First-principles data

Within hybrid DFT (HSE06), CuTa5 (C2/m, monoclinic) (constrained to the Mo5Cu lattice) is found to have a calculated E_g of 0.00 eV. Within hybrid DFT (HSE06), Co2Fe2Mn3 (R3m, rhombohedral) ((0001) plane strained biaxially by +0.5%) is found to have an atomic volume of 10.0 Å3/atom. GaInO3 (P2/m) was studied in AM05 (remark: doubtful: it includes the strain energy of another functional's geometry), where its enthalpy of formation equals -1.38 eV/atom. Within WC, CuMg3O4 (Cmmm, orthorhombic) (remark: doubtful: it includes the strain energy of another functional's geometry) is found to have an enthalpy of formation of -2.32 eV/atom. gray arsenic was studied in rVV10, where its lowest optical phonon frequency at Γ (imaginary shown as negative) equals 180.0 cm^-1. tellurium (Te) (Pm-3m, cubic) (P = 1.5 GPa) was studied in DFT (PBEsol), where its atomic volume equals 30.5 Å3/atom. As measured, Te (P3121) at ambient pressure has a volume of 33.94 Å³/atom (diffraction). Within hybrid DFT (HSE06), AlCuZr (Imma, orthorhombic) (constrained to the TiCuAl lattice) is found to have a density of states within about 0.2 eV of the Fermi energy of 0.357 states/eV per atom, a spin polarization P close to the Fermi level of -2.90 % and a largest on-site spin moment of 0.702 μ_B. Ga2Cu2Ba (P4/nmm, tetragonal) was studied in HSE12, where its atomic volume equals 21.8 Å3/atom. Within MACE-MPA-0 (machine-learned potential), In3KRb2Sb2 (R-3m, rhombohedral) is found to have an enthalpy of formation of -0.15 eV/atom. TeO2 (P42/mbc) was studied in HSE06+D3 (remark: doubtful: two programs disagree under rev-vdW-DF2), where its calculated direct gap E_g,dir equals 4.801 eV. Experiment gives TeO2 (alpha-TeO2 (paratellurite), P41212) a smallest direct gap of 3.79 eV (powder, diffuse reflectance spectroscopy). Within DFT (r2SCAN), FeMgLiO3 (Imm2, orthorhombic) (uniaxial [001] strain of +0.75%) is found to have an atomic volume of 9.0 Å3/atom. PdFe2B2 (P4/mbm, tetragonal) was studied in SevenNet-0 (machine-learned potential) (remark: doubtful: it relaxed to a cell whose proportions differ from the given one's by over 8%), where its Voigt–Reuss–Hill shear modulus equals 43.69 GPa, its polycrystalline Young's modulus (Hill) equals 121.9 GPa, its elastic modulus C11 equals 263.8 GPa, its elastic modulus C12 equals 214.6 GPa, its elastic modulus C13 equals 168.4 GPa and its elastic modulus C33 equals 189.0 GPa. Within SevenNet-0 (machine-learned potential), Mn2VSi (P4/mmm, tetragonal) is found to have an enthalpy of formation of -0.44 eV/atom. Within MACE-MPA-0+D3(BJ) (machine-learned potential), t-elemental selenium (under uniaxial strain of +4.5% in the [11-20] direction, other dimensions fixed) is found to have a strain energy of 4.231 meV per atom and a tension-positive uniaxial stress of 0.983 GPa. tetragonal rutile vanadium(IV) oxide (uniaxial [110] strain of -0.75%) was studied in DFT (r2SCAN), where its lattice parameter a equals 4.527 Å, its unit-cell parameter c equals 2.843 Å, its crystallographic density D_x equals 4.727 g/cm³, its mean nearest-neighbour (NN) spacing equals 1.913 Å, its shortest O–X distance (X in the first shell) equals 1.910 Å and its maximum distance from O to its first-shell neighbors equals 1.928 Å. Experiment gives unstrained VO2 (VO2 (R), rutile, P42/mnm) a = 4.53, c = 2.869 Å (polycrystal). Experiment gives unstrained VO2 (tetragonal, P42/mnm) a density of 4.65 g/cm³ (theoretical density). delta-SnAu (P63/mmc, hexagonal) (uniaxial [0001] strain of -0.75%) was studied in PET-OMAD-S (machine-learned potential), where its atomic volume equals 22.5 Å3/atom. Experimentally, unstrained SnAu (P63/mmc) has a volume of 22.35 Å³/atom (diffraction).